Within revPBE, tetragonal barium peroxide is found to have a V/N of 17.6 A^3/atom. As measured, it has a volume of 16.33 Å³/atom (diffraction).
Within rev-vdW-DF2, LaAl intermetallic in Cmcm is found to have a ΔHf of -0.43 eV/atom.
Within vdW-DF3-opt2, triiron phosphide (Fe3P) in I-4 is found to have a lattice constant a of 8.970 Å and a lattice parameter c of 4.344 Å. In the lab, it shows a = 9.1, c = 4.45 Å (tetragonal).
rock-salt TiC in Fm-3m was studied in SCAN, where its lattice constant a equals 4.320 Å. Experiment gives it a = 4.32 Å.
lithium iodate (LiIO3) in P63 (on the r2SCAN structure) was studied in r2SCAN with independent particles and G0W0's gap, at long wavelengths, where its refraction index equals 1.85 and its optical anisotropy Δn equals 0.186. Measurements on it find a refractive index of 1.86 (single crystal) and a size of the birefringence of 0.1406 (α, single crystal, at 1060 nm).
geikielite (magnesium titanate) was studied in PET-MAD (a learned potential that was trained on r2SCAN), at its own relaxed structure and not DFT's, where its ΔHf equals -3.26 eV/atom. In the lab, it shows a formation enthalpy of -1570 kJ/mol (298 K, Kubaschewski's thermochemical tables).
Within B3LYP, chalcopyrite CdGeP2 in I-42d (on the r2SCAN structure) is found to have a calculated band-gap energy of 1.85 eV. Measurements on CdGeP2 (I-42d) find a band gap of 1.72 eV (chalcopyrite).
Within LAK, copper(II) sulfate (CuSO4) in Pnma is found to have a calculated band-gap energy of 1.37 eV.
cotunnite-type SnCl2 in Pnma was studied in HSEsol, where its calculated band-gap energy equals 3.80 eV. Measurements on SnCl2 (Pnma) find a band gap of 3.9 eV.
Within G0W0@r2SCAN, plus r2SCAN's shift by spin-orbit coupling, bismuth tellurochloride (BiTeCl) in P63mc (on the r2SCAN+rVV10 structure) is found to have a calculated direct band gap of 1.22 eV. Experimentally, BiTeCl (P63mc) has a band gap of 0.7 eV (polar hexagonal layered, optical spectroscopy).
Within BLYP, magnetite (ferroferric oxide) is found to have a lattice constant a of 8.479 Å. Experiment gives Fe3O4 (Fd-3m) a = 8.394 Å (magnetite, natural mineral from schist).
anatase (titanium dioxide) was studied in vdW-DF2, where its calculated band-gap energy equals 2.01 eV. In the lab, TiO2 (I41/amd) shows a band gap of 3.2 eV (anatase).